r²SCAN run on Y3Rh2In3 (P-62m) finished: formation energy = -0.77 eV/atom
r2SCAN+rVV10 run on CsYZnS3 (Cmcm) finished: formation energy = -1.79 eV/atom
r2SCAN+rVV10 run on NiAs-type ScTe (P63/mmc) finished: formation energy = -1.36 eV/atom
r²SCAN run on CoBe3 (P4/mmm) finished: formation energy = -0.18 eV/atom
r²SCAN run on Sc2AlHf2N3 (P6_3/mmc) finished: formation energy = -1.67 eV/atom
r2SCANh run on Pb2TmSbO6 (C2/c) finished: formation energy = -2.09 eV/atom
r²SCAN run on Ni4FeS4 (I-42m) finished: formation energy = -0.41 eV/atom
r2SCAN+rVV10 run on BaZr(AsO4)2 (C2/m) finished: formation energy = -2.43 eV/atom
r2SCAN+rVV10 run on cadmium indium sulfide (I-4) finished: formation energy = -0.76 eV/atom
r2SCAN+rVV10 run on calcium triflate (R-3) finished: formation energy = -1.87 eV/atom
r2SCAN+rVV10 run on Ti4In2CO (P-3m1) finished: formation energy = -1.15 eV/atom
r²SCAN run on CaPtGa (Pnma) finished: formation energy = -0.99 eV/atom
r²SCAN run on ErMn2Si2 (I4/mmm) finished: formation energy = -0.63 eV/atom
r2SCAN+rVV10 run on MgInPSe (R3m) finished: formation energy = -0.84 eV/atom
r2SCAN+rVV10 run on CuAu6Al2 (Fmmm) finished: formation energy = -0.23 eV/atom
r²SCAN run on Hf3ZrC2 (R-3m) finished: formation energy = -0.74 eV/atom
r²SCAN run on TlTaS3 (Pnma) finished: formation energy = -0.96 eV/atom
r2SCAN+rVV10 run on Th3Cu11 (Immm) finished: formation energy = -0.13 eV/atom
GGA-PBEsol run on Ti5Ge3 (P63/mcm) finished: formation energy = -0.77 eV/atom; vs lab value: formation enthalpy -558.4 kJ/mol (powder, 298 K, Knudsen effusion mass spectrometry)
r2SCAN+rVV10 run on HgCdSe2 (P-4m2) finished: formation energy = -0.47 eV/atom
r2SCAN+rVV10 run on CuI3 (P2/c) finished: formation energy = -0.09 eV/atom
r2SCAN+rVV10 run on Sr2MoO5 (Pnma) finished: formation energy = -2.88 eV/atom
r²SCAN run on Ta4MoSb4 (I4/m) finished: formation energy = -0.16 eV/atom
r2SCAN+U run on Bi25FeO39 (P1) finished: formation energy = -1.38 eV/atom; vs lab value: Bi25FeO39 (I23): formation enthalpy -7701 kJ/mol, or -1.228 eV/atom (298.15 K, solution calorimetry)
r2SCANh run on Sc3GaN2 (P63/mmc) finished: formation energy = -1.66 eV/atom
HSE06+D3 run on TiSeCl (P2_1/m) finished: formation energy = -1.56 eV/atom
r2SCAN+rVV10 run on Ru11TcO48 (P1) finished: formation energy = -0.70 eV/atom
HSE run on ScInS3 (Cmc2_1) finished: formation energy = -1.39 eV/atom
r²SCAN run on Ba3HfTa4O15 (Pc) finished: formation energy = -3.36 eV/atom
HSE run on Ba3SrHfO6 (R-3c) finished: formation energy = -2.99 eV/atom
r²SCAN run on ThGe (Fm-3m) finished: formation energy = -0.91 eV/atom
r²SCAN run on Ni2PtSi4 (C2/m) finished: formation energy = -0.47 eV/atom